Benchmark for olivine-type Mn2SiS4

Volume. Calculations give 19.4 Å³/atom with HSEsol, 19.69 Å³/atom with r2SCAN meta-GGA and 19.39 Å³/atom with r2SCAN+rVV10. Measurements give 20.00 Å³/atom (diffraction).